| Formula | Space group | Functional | Mean atomic volume [Å³/atom] | lab value |
|---|---|---|---|---|
| orthorhombic HfTaB$_4$ | Immm | PBEsol | 9.4 | - |
| triclinic Ba$_3$B$_6$Ge$_2$O$_{16}$ | P$\bar{1}$ | MACE-MPA-0 (machine-learned potential) | 12.4 | volume = 11.74 Å³/atom (293 K, diffraction) |
| cubic ordered Si$_{0.5}$Sn$_{0.375}$Ge$_{0.125}$ | P$\bar{4}$3m | PET-OMAD-S (machine-learned potential) | 25.4 | - |
| Si7Ge | P-43m | GFN1-xTB (tight binding) | 22.3 | - |
| Ca2ZrHfO6 | Fm-3m | PBEsol | 13.6 | - |
| monoclinic zirconium tetrachloride | P2/c | LDA | 25.0 | volume = 27.82 Å³/atom (diffraction) |
| chalcopyrite cadmium germanium arsenide | - | r²SCAN | 25.2 | - |
| Cd₆SSeTe₄ | No. 143 | PBE+D3(BJ) | 32.1 | - |
| cubic perovskite cesium cadmium bromide | - | r²SCAN | 34.1 | volume = 30.28 Å³/atom (diffraction) |
| orthorhombic Fe$_4$Ni | Fmmm | PBE | 11.5 | - |
| tetragonal ordered PbTe$_{0.5}$S$_{0.5}$ | P4/mmm | PET-OMat-S (machine-learned potential) | 31.5 | - |
| tetragonal ordered Hf$_{0.5}$Ti$_{0.5}$O$_2$ | I4$_1$/a | PBEsol | 10.4 | - |
| rhombohedral InGaSSe | R3m | LDA | 24.2 | - |
| zinc-blende GaSb | F-43m | PET-MAD-S 1.6 (machine-learned potential) | 28.9 | - |
| monoclinic SnWO$_5$ | Cm | SevenNet-l3i5 (machine-learned potential) | 13.4 | - |
| tetragonal silicon ditelluride | I$\bar{4}$2d | PW91 | 35.3 | - |
| monoclinic Mn$_3$FeCo$_4$P$_4$ | Pm | SevenNet-l3i5 (machine-learned potential) | 11.2 | - |
| monoclinic Sn$_6$Ge$_3$PbSi$_2$ | C2 | PBE | 30.8 | - |
| cubic ordered CdSe$_{0.25}$S$_{0.75}$ | P$\bar{4}$3m | LDA | 25.2 | - |
| Hf2ZrS4Te2 | C2/m | r2SCAN+D3(BJ) | 26.2 | - |
| rhombohedral YAlGa$_2$N$_4$ | R$\bar{3}$m | PET-MAD-S 1.6 (machine-learned potential) | 10.4 | - |
| tetragonal TeMoO$_6$ | P4cc | SevenNet-l3i5 (machine-learned potential) | 13.7 | - |
| tetragonal LaMgSi | I4$_1$md | LDA | 24.1 | - |
| rhombohedral zinc zirconate | R3c | rigid-ion Morse (force field) | 11.5 | - |